{"formula": "Co2FeNi", "sg": "Cmmm", "xc": "r²SCAN", "remark": "doubtful: it includes the strain energy of another functional's geometry", "ΔHf [eV atom⁻¹]": -0.02}
{"formula": "tetragonal perovskite lead titanium oxide", "xc": "BLYP", "volume [Å³/atom]": 14.9, "observed": "volume 12.63 Å³/atom (diffraction)"}
{"formula": "L12 FeNi3", "sg": "Pm-3m", "case": "at 7.5 GPa", "xc": "GGA-PBEsol", "cell length a [Å]": 3.451, "density [g/cm^3]": 9.372, "mean nearest-neighbor separation [Å]": 2.440, "min. Ni–1NN distance [Å]": 2.440, "maximum first-shell Ni–neighbour separation r_max [Å]": 2.440, "ΔV/V0 [%]": -3.052, "observed": "FeNi3 (ordered Cu3Au type, Pm-3m) at ambient pressure: a = 3.552 Å"}
{"formula": "AuInS3", "sg": "C2/c", "xc": "r²SCAN", "ΔHf [eV atom⁻¹]": -0.35}
{"formula": "In5Sn", "sg": "R32", "case": "+2% isotropic strain within the (0001) plane", "xc": "SevenNet-l3i5 (machine-learned potential)", "remark": "doubtful: it relaxed to a cell whose proportions differ from the given one's by over 8%", "volume [Å³/atom]": 27.9}
{"formula": "CdSSeZn", "sg": "P3m1", "case": "-1% isotropic strain within the (0001) plane", "xc": "GGA-PBE", "cell length a [Å]": 4.079, "c [Å]": 6.807, "density [g/cm^3]": 4.891, "mean nearest-neighbor separation [Å]": 2.435, "min. Cd–1NN distance [Å]": 2.540, "maximum first-shell Cd–neighbour separation r_max [Å]": 2.671}
{"formula": "BaNiO6SbSr", "sg": "F-43m", "xc": "MACE-MPA-0 (machine-learned potential)", "lowest zone-center optical phonon frequency (negative if imaginary) [cm^-1]": -94.02}
{"formula": "GeO8Si3", "sg": "Cmmm", "case": "+0.5% isotropic strain within the (001) plane", "xc": "MACE-MPA-0 (machine-learned potential)", "volume [Å³/atom]": 8.5}